{"compound": "Fe2CoRh", "space_group": "Fm-3m", "method": "r²SCAN", "largest site-resolved magnetic moment [μB]": 3.28, "magnetization [T]": 2.15, "abs(P(EF)) [%]": 58, "energy of the lowest non-ferromagnetic order relative to the ferromagnetic state [meV per magnetic atom]": 189.1}
{"compound": "MnMoSi", "space_group": "Cmcm", "method": "r²SCAN", "largest site-resolved magnetic moment [μB]": 2.09, "magnetization [T]": 0.00, "abs(P(EF)) [%]": 0.0, "energy of the lowest non-ferromagnetic order relative to the ferromagnetic state [meV per magnetic atom]": -5}
{"compound": "CuPb4O5", "space_group": "P422", "method": "r²SCAN", "largest site-resolved magnetic moment [μB]": 0.55, "magnetization [T]": 0.00, "energy of the lowest non-ferromagnetic order relative to the ferromagnetic state [meV per magnetic atom]": -81}
{"compound": "CoFe2Ge", "space_group": "F-43m", "method": "r²SCAN", "largest site-resolved magnetic moment [μB]": 2.84, "magnetization [T]": 1.49, "abs(P(EF)) [%]": 40, "energy of the lowest non-ferromagnetic order relative to the ferromagnetic state [meV per magnetic atom]": 99.7, "lab value": "saturation moment per atom 1.25 μB (polycrystal, 5 K, SQUID magnetometry at 5 T)"}